According to PBEsol, VRh3 in Pm-3m has a lattice parameter along the a axis of 3.765 Å, a ρ of 11.19 g/cm³, an average nearest-neighbour interatomic distance of 2.662 Å, a smallest first-neighbour distance of vanadium of 2.662 Å and a longest center-to-vertex distance in the V coordination polyhedron of 2.662 Å. Measurements on VRh3 (Pm-3m) find a = 3.795 Å (L1_2).
At the PET-OMat-S (machine-learned potential) level, GaVC₂ in R3m (remark: without LO-TO splitting) shows an ω_max(Γ) of 753 cm⁻¹.
At the PET-OMat-S (machine-learned potential) level, TiSi₄C₅ in I-4m2 shows a bulk modulus K of 192 GPa.
According to MACE-MPA-0 (machine-learned potential), Hf₂NbTiO₈ in P-42m (remark: without LO-TO splitting) has an ω_max(Γ) of 676 cm⁻¹.
According to MACE-MPA-0 (machine-learned potential), L12 Ni₃Mn in Pm-3m has a mean atomic volume of 11.4 Å^3/atom. As measured, Ni3Mn (Pm-3m) has a volume of 11.60 Å³/atom (diffraction).
According to PBE+U, Na₄CuNiF₈ in I4/mcm has a formation energy of -2.56 eV per atom.
According to r2SCAN+D3(BJ), InAlPSb in R3m (ε_biax = +2% in the (0001) plane) has an energy relative to the unstrained structure of 8.724 meV per atom and a mean in-plane stress (negative in compression) of 2.543 GPa.
According to r2SCAN, RuV₂WO₁₀ in Pmn2₁ (ε_biax = +2% in the (001) plane) has an energy relative to the unstrained structure of 5.306 meV per atom and a mean in-plane stress (negative in compression) of 2.730 GPa.
At the PBEsol level, lonsdaleite Ge (4.5 GPa) shows a mean atomic volume of 21.5 Å^3/atom. Experiment gives Ge (Fd-3m) at ambient pressure a volume of 22.63 Å³/atom (298 K, diffraction).
According to LDA, Mo₂ReS₅Se in P3m1 has a calculated energy band gap of 0.00 eV.
At the PBE level, Ni4Au2Si7 in C2/m shows a net magnetization of 0.00 μB/atom.
At the PBE level, WC-type NbN in P-6m2 (ε_biax = -2.4% in the (0001) plane) (remark: without LO-TO splitting) shows an ω_max(Γ) of 545 cm⁻¹.
At the r2SCAN level, wurtzite ZnS in P6₃mc (ε_biax = +1% in the (0001) plane) shows a calculated lowest direct band-gap energy E_dir of 2.561 eV. In experiments on unstrained ZnS (2H, P63mc), the band gap is 3.89 eV.
At the PBEsol level, ScMn2Sb2 in P-3m1 (-2.4% biaxial strain in the (0001) plane) shows a lattice parameter along the a axis of 4.158 Å, a unit-cell edge length c of 6.942 Å, a ρ of 6.365 g/cm³, an average nearest-neighbour interatomic distance of 2.649 Å, a smallest first-neighbour distance of scandium of 2.910 Å and a longest center-to-vertex distance in the Sc coordination polyhedron of 2.910 Å.
According to MACE-MPA-0 (machine-learned potential), Sc₂InHf₂N₅ in R-3m (+1% strain applied along the [11-20] axis) has an energy relative to the unstrained structure of 1.235 meV per atom and a uniaxial stress (tension positive) of 2.902 GPa.
According to LDA, WTiN in Pmn21 (on the lattice of ZrTiN) has a DOS near EF (about ±0.2 eV) of 0.664 states/eV per atom.
According to PBE, CuAlCl₄ in P-42c (+1% strain applied along the [001] axis) has a calculated energy band gap of 2.68 eV. Experiment gives unstrained CuAlCl4 (P-42c) an optical gap of 4.3 eV (powder, diffuse reflectance edge).
According to PBE, BaSrTi₂O₆ in Fm-3m (ε_biax = +1.5% in the (110) plane) has an energy relative to the unstrained structure of 5.732 meV per atom and a mean in-plane stress (negative in compression) of 4.942 GPa.
At the SevenNet-l3i5 (machine-learned potential) level, Ga₂AlSb₃ in P3m1 shows a c44 of 15.29 GPa.
At the PBEsol level, Hf₂GeO₆ in Immm shows a mean atomic volume of 10.1 Å^3/atom.
According to vdW-DF-cx, Nb₄As₃P in Cm has a DOS near EF (about ±0.4 eV) of 0.283 states/eV per atom.
At the PBEsol level, CuF₂ in P4₂/mnm shows a DOS near EF (about ±0.2 eV) of 1.069 states/eV per atom.
At the LDA level, Fe₇O₈ in R-3m shows a DOS near EF (about ±0.4 eV) of 0.814 states/eV per atom, a spin polarization P close to the Fermi level of -11.63 % and a largest on-site spin moment of 3.349 Bohr magnetons.
At the LDA level, L10 CoPt (spin-restricted) (remark: doubtful: it includes the strain energy of another functional's geometry) shows a ΔE vs. the FM-initialized calculation of 180.0 meV per Co atom.
At the LDA level, TiCu₂Al in P4/mmm shows a lowest optical phonon frequency at Γ (imaginary shown as negative) of 134.3 cm⁻¹.
According to PBE, MgCd5S3Se3 in P3m1 has a lattice parameter along the a axis of 4.270 Å, a unit-cell edge length c of 20.84 Å, a ρ of 4.639 g/cm³, an average nearest-neighbour interatomic distance of 2.574 Å, a smallest first-neighbour distance of sulfur of 2.465 Å and a longest center-to-vertex distance in the S coordination polyhedron of 2.593 Å.
According to PBEsol, Hg₃SnS₂Te₂ in P4/mmm has a formation energy of -0.12 eV per atom.
According to r2SCAN, HfSiO₄ in I4₁md has a formation energy of -3.23 eV per atom. As measured, HfSiO4 (hafnon (zircon structure), I41/amd) has a formation enthalpy of -2050.6 kJ/mol, or -3.5422 eV/atom (298 K, drop solution calorimetry).
At the MACE-MPA-0 (machine-learned potential) level, WMoCo₆ in P-6m2 shows a c44 of 109.0 GPa.
At the r2SCAN level, InGa₃P₄ in P3m1 shows a mean atomic volume of 21.6 Å^3/atom.
According to LDA (VWN), Zr₂N₂ClBr in Pmm2 has a calculated energy band gap of 1.74 eV.
According to PBE+U, NaPtFeO₃ in Fddd has a lattice parameter along the a axis of 6.244 Å, a lattice parameter b of 8.477 Å and a unit-cell edge length c of 21.46 Å.